Task: estimate the HSE06@PBE result for an antimony-on-arsenic substitution (Sb(As)) in CuPt-ordered GaP0.5As0.5 (1 of 7 replaced).
Answer: calculated widest gap in the density of states around E_F 1.523 eV and calculated ε(lowest unoccupied) − ε(highest occupied) 1.523 eV
Experiment gives undoped GaP0.5As0.5 (alloy, F-43m) a band gap of 2.05 eV.

Task: estimate the HSEsol result for a neutral arsenic vacancy (V(As)) in tetragonal ordered AlSb0.5As0.5 (P-4m2, tetragonal) (calculated in a cell of 32 atoms).
Answer: calculated widest gap in the density of states around E_F 0.781 eV and calculated ε(lowest unoccupied) − ε(highest occupied) 0.000 eV

Q: What does DFT-PBEsol give for cubic Cs3AlF6?
A: The calculated widest gap in the density of states around E_F is 6.490 eV and the calculated ε(lowest unoccupied) − ε(highest occupied) is 6.490 eV.

Q: What does PBE+D3(BJ) give for N substituting for O (site 1 of 9) in rhombohedral Ca3SiO5 (R3m) (1 in 15)?
A: The calculated widest gap in the density of states around E_F is 3.413 eV and the calculated ε(lowest unoccupied) − ε(highest occupied) is 0.000 eV.

Task: estimate the DFT-PBEsol result for a neutral Ga-on-In antisite (site 2 of 3) in In3Ga2AlN6 (Cm) (36-atom cell).
Answer: calculated widest gap in the density of states around E_F 0.720 eV and calculated ε(lowest unoccupied) − ε(highest occupied) 0.720 eV

Q: What does DFT-PBEsol give for a lead-on-yttrium substitution (Pb(Y)) in tetragonal magnesium yttrium sulfide MgY2S4 (I41/amd, tetragonal) (1 of 8 replaced)?
A: The calculated widest gap in the density of states around E_F is 0.932 eV and the calculated ε(lowest unoccupied) − ε(highest occupied) is 0.000 eV.
When undoped MgY2S4 (monoclinic) is measured, the band gap is 2.38 eV.

Q: What does HSE06@PBE give for neutral interstitial oxygen (O(i)) in monoclinic gallium aluminum arsenide Ga2AlAs3 (Cm, monoclinic) (calculated in a cell of 30 atoms)?
A: The calculated widest gap in the density of states around E_F is 1.928 eV and the calculated ε(lowest unoccupied) − ε(highest occupied) is 1.928 eV.

Task: estimate the PBE0@PBE result for a neutral tellurium vacancy (V(Te)) (3-fold site) in rhombohedral Sb2Te3 (+3% biaxial strain in the (0001) plane, 35-atom supercell).
Answer: calculated widest gap in the density of states around E_F 0.975 eV and calculated ε(lowest unoccupied) − ε(highest occupied) 0.975 eV
Experiment gives undoped Sb2Te3 (layered quintuple-layer structure, R-3m) a band gap of 0.2 eV (scanning tunneling spectroscopy).

Task: estimate the HSE06@PBE result for a neutral H interstitial in SiO2 (P1) (24-atom cell).
Answer: calculated widest gap in the density of states around E_F 6.581 eV, calculated ε(lowest unoccupied) − ε(highest occupied) 6.581 eV, M_tot per cell 1 Bohr magnetons and largest on-site spin moment 0.264 Bohr magnetons
When undoped SiO2 (amorphous) is measured, the band gap is 8.8 eV (photoconductivity threshold taken as the gap).

Task: estimate the DFT-PBE result for a neutral selenium vacancy (V(Se)) (site 2 of 3) in rhombohedral ordered MgTe0.25Se0.75 (R3m, rhombohedral) (-3% biaxial strain in the (0001) plane of the ordered structure, 32-atom supercell).
Answer: calculated widest gap in the density of states around E_F 1.274 eV and calculated ε(lowest unoccupied) − ε(highest occupied) 1.274 eV

Task: estimate the PBE+D4 result for a sheet of Ga3Te2Se.
Answer: calculated widest gap in the density of states around E_F 1.645 eV and calculated ε(lowest unoccupied) − ε(highest occupied) 1.645 eV

Q: What does B3LYP give for a bismuth-on-tellurium substitution (Bi(Te)) (3-fold site) in orthorhombic cesium gadolinium cadmium telluride CsGdCdTe3 (Cmcm, orthorhombic) (1 of 18 replaced)?
A: The calculated widest gap in the density of states around E_F is 1.065 eV, the calculated ε(lowest unoccupied) − ε(highest occupied) is 0.907 eV, the M_tot per cell is 43 Bohr magnetons and the largest on-site spin moment is 6.884 Bohr magnetons.

Task: estimate the HSE06@PBE result for a silicon-on-zirconium substitution (Si(Zr)) in monoclinic ZrO2 (P21/c, monoclinic) (1 of 8 replaced).
Answer: calculated widest gap in the density of states around E_F 5.826 eV and calculated ε(lowest unoccupied) − ε(highest occupied) 5.826 eV
Measurements on undoped ZrO2 (P21/c) find a band gap of 5.5 eV.

Task: estimate the DFT-HSE06 result for a nitrogen-on-oxygen substitution (N(O)) (site 2 of 2) in rhombohedral Mg2TiGeO6 (R3, rhombohedral) (1 of 24 replaced) (remark: doubtful).
Answer: calculated widest gap in the density of states around E_F 2.893 eV

Q: What does DFT-PBEsol give for a carbon-on-nitrogen substitution (C(N)) (site 1 of 2) in β-Si3N4 (P63/m, hexagonal) (1 of 24 replaced)?
A: The calculated widest gap in the density of states around E_F is 2.738 eV and the calculated ε(lowest unoccupied) − ε(highest occupied) is 0.772 eV.
Experiment gives undoped Si3N4 (amorphous) a band gap of 5.0 eV (stoichiometric).

Task: estimate the HSE06@PBE result for a neutral cadmium-on-tellurium antisite defect (Cd(Te)) in tetragonal ordered CdSe0.5Te0.5 (P-4m2, tetragonal) (calculated in a cell of 32 atoms).
Answer: calculated widest gap in the density of states around E_F 1.244 eV and calculated ε(lowest unoccupied) − ε(highest occupied) 1.244 eV

Q: What does DFT-HSE06 give for a neutral selenium vacancy (V(Se)) (site 2 of 3) in rhombohedral SnGe3SSe3 (R3m, rhombohedral) (calculated in a cell of 32 atoms)?
A: The calculated widest gap in the density of states around E_F is 0.483 eV and the calculated ε(lowest unoccupied) − ε(highest occupied) is 0.000 eV.

Task: estimate the HSE06@PBE result for neutral interstitial xenon (Xe(i)) in orthorhombic beryllium bromide BeBr2 (Ibam, orthorhombic) (calculated in a cell of 30 atoms).
Answer: calculated widest gap in the density of states around E_F 5.911 eV and calculated ε(lowest unoccupied) − ε(highest occupied) 5.911 eV

Task: estimate the PBE0 result for a neutral lead vacancy (V(Pb)) in orthorhombic scandium lead tantalum oxide ScPb2TaO6 (Amm2, orthorhombic) (calculated in a cell of 30 atoms) (remark: doubtful).
Answer: calculated widest gap in the density of states around E_F 2.223 eV

Q: What does DFT-PBEsol give for an oxygen-on-nitrogen substitution (O(N)) (site 3 of 5) in rhombohedral GaAlB3N5 (R3m, rhombohedral) (doped with 20% oxygen) (remark: doubtful)?
A: The calculated widest gap in the density of states around E_F is 0.531 eV.

Q: What does PBE+D3(BJ) give for a neutral Bi-on-Te antisite (site 3 of 4) in BiSb3S2Te4 (Cm) (30-atom cell)?
A: The calculated widest gap in the density of states around E_F is 0.409 eV and the calculated ε(lowest unoccupied) − ε(highest occupied) is 0.000 eV.

Q: What does HSE06@PBE give for C substituting for N in wurtzite AlN (P63mc) (1 in 18)?
A: The calculated widest gap in the density of states around E_F is 3.534 eV, the calculated ε(lowest unoccupied) − ε(highest occupied) is 1.296 eV, the M_tot per cell is 1 Bohr magnetons and the largest on-site spin moment is 0.175 Bohr magnetons.
In the lab, undoped AlN (wurtzite, P63mc) shows a band gap of 6.2 eV (298 K).

Task: estimate the GFN1-xTB (tight binding) result for SiGe3C4 (P-43m).
Answer: calculated widest gap in the density of states around E_F 2.994 eV and calculated ε(lowest unoccupied) − ε(highest occupied) 2.994 eV

Q: What does DFT-PBE give for neutral interstitial cesium (Cs(i)) in CsGaS2-mC16 (calculated in a cell of 32 atoms)?
A: The calculated widest gap in the density of states around E_F is 1.872 eV and the calculated ε(lowest unoccupied) − ε(highest occupied) is 0.302 eV.

Q: What does DFT (LDA) give for Zn substituting for In (site 3 of 3) in In3GaP4 (P1) (1 in 12)?
A: The calculated widest gap in the density of states around E_F is 0.479 eV and the calculated ε(lowest unoccupied) − ε(highest occupied) is 0.000 eV.
Experimentally, In0.75Ga0.25P (P63mc) has a band gap of 1.6 eV (nanostructure, 10 K, photoluminescence assigned to band-to-band emission).

Task: estimate the DFT-HSE06 result for neutral interstitial sulfur (S(i)) in 2H-MoS2 (calculated in a cell of 24 atoms).
Answer: calculated widest gap in the density of states around E_F 1.170 eV and calculated ε(lowest unoccupied) − ε(highest occupied) 1.170 eV

Q: What does HSEsol give for a two-dimensional structure of molybdenum selenide MoSe2?
A: The calculated widest gap in the density of states around E_F is 2.130 eV and the calculated ε(lowest unoccupied) − ε(highest occupied) is 2.130 eV.

Q: What does r2SCAN+SOC give for a tellurium-on-arsenic substitution (Te(As)) in orthorhombic In2Ga2P3As (Cmm2, orthorhombic) (1 of 4 replaced)?
A: The calculated widest gap in the density of states around E_F is 0.881 eV and the calculated ε(lowest unoccupied) − ε(highest occupied) is 0.000 eV.

Task: estimate the DFT-HSE06 result for rhombohedral Al8P4Sb3As (R3m, rhombohedral).
Answer: calculated widest gap in the density of states around E_F 1.236 eV and calculated ε(lowest unoccupied) − ε(highest occupied) 1.236 eV

Q: What does DFT-PBEsol give for CdZnW2O8 (P2)?
A: The calculated widest gap in the density of states around E_F is 2.876 eV and the calculated ε(lowest unoccupied) − ε(highest occupied) is 2.876 eV.

Q: What does DFT-HSE06 give for trigonal In6SbAs2P3 (P31m, trigonal)?
A: The calculated widest gap in the density of states around E_F is 0.599 eV and the calculated ε(lowest unoccupied) − ε(highest occupied) is 0.599 eV.

Task: estimate the r2SCAN0 result for a neutral tin-on-lead antisite defect (Sn(Pb)) in rhombohedral SnPbSSe (R3m, rhombohedral) (calculated in a cell of 28 atoms) (remark: doubtful: the step to a band edge, which was taken from another method's bands, may not hold here).
Answer: calculated widest gap in the density of states around E_F 0.391 eV and calculated ε(lowest unoccupied) − ε(highest occupied) 0.391 eV